Computed values

compound; symmetry; system; method; remark; result; measured
KErS₂; P6₃/mmc, hexagonal; -; DFT-PBEsol; -; maximum spin magnetic moment on a single atom 2.786 Bohr magnetons; -
CuOF; C2/m, monoclinic; with the lattice vectors of AgOF; DFT-HSE06; -; maximum spin magnetic moment on a single atom 0.467 Bohr magnetons; -
TiVPb₂S₈; P3̄m1, trigonal; with the lattice vectors of TiVSn₂S₈; HSE06+D3(BJ); -; maximum spin magnetic moment on a single atom 1.150 Bohr magnetons; -
Pb₂FeNbO₆; Fm3̄m, cubic; +2.4% axial strain in the [110] direction; DFT-r2SCAN; not the ground state; "maximum spin magnetic moment on a single atom 4.137 Bohr magnetons; E_strain 4.596 meV/atom; uniaxial stress (+ tensile, − compressive) 4.924 GPa"; unstrained PbFe0.5Nb0.5O3 (alloy, rhombohedral perovskite, R3): ordered moment 2.55 μB (polycrystal, for Fe, 4.2 K, neutron diffraction)
AcRuCoO6; P312; -; DFT-HSE06; -; maximum spin magnetic moment on a single atom 1.688 Bohr magnetons; -
Na₃PuO₄; Fmmm, orthorhombic; (001)-plane biaxial strain: +3.6%, cell clamped out of plane; PBE0; -; "maximum spin magnetic moment on a single atom 2.751 Bohr magnetons; E_strain 15.61 meV/atom; average in-plane stress (tensile positive) 4.888 GPa"; -
CrAlF₆; Fm3̄m, cubic; -; HISS; -; maximum spin magnetic moment on a single atom 2.583 Bohr magnetons; -
Cs₂InCrBr₆; Fm3̄m, cubic; -; DFT-PBEsol; not the ground state; "maximum spin magnetic moment on a single atom 2.916 Bohr magnetons; Voigt-Reuss-Hill Poisson ratio ν_VRH 0.297; polycrystalline longitudinal elastic wave velocity vl 2.750 km/s; vt (polycrystal) 1.478 km/s; Debye temperature from elastic constants 152.7 K"; -
VOBr₂ (vanadyl dibromide); Immm, orthorhombic; ferromagnetic (001) planes stacked antiferromagnetically; HSE06+D3(BJ); -; maximum spin magnetic moment on a single atom 1.107 Bohr magnetons; -
C₁₂H₁₁Cl₃CoN₆; P1̄, triclinic; under 1 GPa; DFT (LDA); -; maximum spin magnetic moment on a single atom 2.290 Bohr magnetons; -
FeNbGe2; Pmmn; spins up-down-up-down; DFT-r2SCAN; -; maximum spin magnetic moment on a single atom 2.533 Bohr magnetons; -
TiAlO₃; Pnma, orthorhombic; -; mTASK; -; maximum spin magnetic moment on a single atom 1.006 Bohr magnetons; -
Ti₅Co₄Al; P4/mmm, tetragonal; -; WC; -; maximum spin magnetic moment on a single atom 0.560 Bohr magnetons; -
LiGaMn₂O₆; R3, rhombohedral; ferromagnetic (0001) planes stacked antiferromagnetically; LMBJ; -; maximum spin magnetic moment on a single atom 2.487 Bohr magnetons; -
NiCr₂SnO₆; R3, rhombohedral; biaxially strained by +1.5% in the (112̄0) plane; DFT-HSE06; -; maximum spin magnetic moment on a single atom 2.913 Bohr magnetons; -
α-oxygen (O); -; (100)-plane biaxial strain: -4.5%, cell clamped out of plane; rVV10+SOC; -; "maximum spin magnetic moment on a single atom 0.809 Bohr magnetons; maximum magnitude of the site-projected orbital moment 0.001 Bohr magnetons"; -
ScCoC; P4₂/mmc, tetragonal; ferromagnetic (001) planes stacked antiferromagnetically; DFT-r2SCAN; doubtful; maximum spin magnetic moment on a single atom 0.775 Bohr magnetons; -
CsNiF₃ (cesium nickel trifluoride); Pm3̄m, cubic; -; DFT (LDA); not the ground state; maximum spin magnetic moment on a single atom 1.703 Bohr magnetons; CsNiF3 (P63/mmc): ordered moment 2.26 μB (for Ni, neutron diffraction)
MgMn₂Hg₂Te₅; Cm, monoclinic; -; DFT-HSE06; -; maximum spin magnetic moment on a single atom 4.507 Bohr magnetons; -
RbFeO₆I; P312, trigonal; under 5 GPa; DFT-r2SCAN; -; maximum spin magnetic moment on a single atom 1.790 Bohr magnetons; -
MgV₂ZrO₆; R3, rhombohedral; ferromagnetic (0001) planes stacked antiferromagnetically; DFT-HSE06; -; maximum spin magnetic moment on a single atom 1.811 Bohr magnetons; -
Rb₂CoF₄; I4/mmm, tetragonal; -2% axial strain in the [110] direction; DFT-HSE06; -; maximum spin magnetic moment on a single atom 2.786 Bohr magnetons; -
Pr₂O₂S (praseodymium oxysulfide); P3̄m1, trigonal; biaxially strained by +0.5% in the (112̄0) plane; MGGAC; -; maximum spin magnetic moment on a single atom 1.859 Bohr magnetons; -
CuS2C2O6H6; P-1; -; DFT (LDA); -; maximum spin magnetic moment on a single atom 0.000 Bohr magnetons; -